crystal & space group & system & functional & remark & volume [Å³/atom] & experiment \\
\hline
Zn2VSe4 & I-4 & - & r²SCAN & - & 24.3 & - \\
monoclinic Si$_{3}$Ti$_{2}$Zr$_{2}$ & C2/m, monoclinic & - & PET-OMat-S (machine-learned potential) & - & 17.0 & - \\
rhombohedral Al$_{2}$Ca & R-3m, rhombohedral & - & PET-MAD-S 1.6 (machine-learned potential) & doubtful: it relaxed to a cell whose proportions differ from the given one's by over 8% & 23.7 & Al2Ca (Fd-3m): volume = 21.49 Å³/atom (diffraction) \\
monoclinic HgLi$_{2}$S$_{2}$Se$_{2}$Si & C2, monoclinic & - & HSE06 & - & 22.6 & - \\
orthorhombic O$_{3}$Se & Cmcm, orthorhombic & - & rev-vdW-DF2 & - & 19.4 & O3Se (P-421c): volume = 15.32 Å³/atom (diffraction) \\
Ca2ZnIn2 & C2/m & - & PBEsol & - & 25.9 & - \\
triclinic C$_{15}$H$_{10}$O$_{2}$ & P-1, triclinic & - & HSE06+D3(BJ) & - & 9.4 & volume = 9.78 Å³/atom (296 K, diffraction) \\
orthorhombic CSi$_{13}$ & Imm2, orthorhombic & under 5 GPa & PBEsol & - & 17.6 & - \\